optB88-vdW run on Ge1 Sn1 Te3 [P21/c, no. 14] (remark: doubtful: it includes the strain energy of another functional's geometry) finished: E_f = -0.11 eV per atom
r2SCAN run on Al7 As4 Ga2 In1 Sb6 [Pm, no. 6] finished: E_f = -0.34 eV per atom
r2SCAN run on zinc sulfide (ZnS) [P42/mnm, no. 136] finished: E_f = -0.93 eV per atom [experiment: ZnS (F-43m): formation enthalpy -1.068 eV/atom]
PET-OMAD-S (machine-learned potential) run on Bi2 Ga3 In1 P1 Sb1 [Cm, no. 8] finished: E_f = -0.03 eV per atom
LDA run on In2GaSbAs2 [P3m1] (remark: doubtful: it includes the strain energy of another functional's geometry) finished: E_f = -0.16 eV per atom
LDA run on Ba2 Ca1 O12 Sn4 Sr1 [I4/mmm, no. 139] finished: E_f = -2.58 eV per atom
PBE run on ZrTiO4 [Pmn21] finished: E_f = -3.18 eV per atom [experiment: ZrTiO4 (Pbcn): formation enthalpy -2024.1 kJ/mol (298 K)]
MACE-MPA-0 (machine-learned potential) run on Fe3 Mn3 P2 Sb1 [P-6, no. 174] finished: E_f = -0.31 eV per atom
PBEsol run on P2 Ru2 Y1 [I4/mmm, no. 139] finished: E_f = -1.12 eV per atom
r2SCAN run on hexagonal YPdAl [P-62m] finished: E_f = -0.92 eV per atom
PBE run on Mo1 Ni4 V1 [C2/m, no. 12] finished: E_f = -0.17 eV per atom
r2SCAN run on YTi2AlN4 [P-42m] (remark: doubtful: it includes the strain energy of another functional's geometry) finished: E_f = -1.45 eV per atom
PBEsol run on L12 TiPd3 [Pm-3m, no. 221] finished: E_f = -0.67 eV per atom [experiment: TiPd3 (P63/mmc): formation enthalpy -260 kJ/mol]
r2SCAN run on Mo1 N2 Ta1 [P3m1, no. 156] (remark: doubtful: it includes the strain energy of another functional's geometry) finished: E_f = -0.85 eV per atom
PBEsol run on Mo1 Si4 W1 [C2/m, no. 12] finished: E_f = -0.53 eV per atom
PBE run on Ge1 O4 Si1 [I41md, no. 109] (remark: doubtful: it includes the strain energy of another functional's geometry) finished: E_f = -2.07 eV per atom
PBEsol run on Be1 Co2 Si1 [Fm-3m, no. 225] finished: E_f = -0.68 eV per atom
PET-MAD-S 1.6 (machine-learned potential) run on C4 Si5 Sn3 [Pm, no. 6] finished: E_f = 0.62 eV per atom
PBEsol run on Ge1 Si2 Sn1 [P21/m, no. 11] finished: E_f = 0.09 eV per atom
optB88-vdW run on Mo1 Se2 Te2 W1 [Pm, no. 6] (remark: doubtful: it includes the strain energy of another functional's geometry) finished: E_f = -0.32 eV per atom
r2SCAN run on Mo3 S1 Se2 Te3, sheet (remark: doubtful: it includes the strain energy of another functional's geometry) finished: E_f = -0.52 eV per atom
PBE+D3 run on Ge1 O12 Si4 Sn1 [C2, no. 5] (remark: doubtful: it includes the strain energy of another functional's geometry) finished: E_f = -2.31 eV per atom
PBEsol run on C2 Si1 Ti1 [P63mc, no. 186] finished: E_f = -0.11 eV per atom
PET-MAD-S 1.6+D3(BJ) (machine-learned potential) run on Ca2 Hf1 S6 Zr1 [R3, no. 146] finished: E_f = -2.09 eV per atom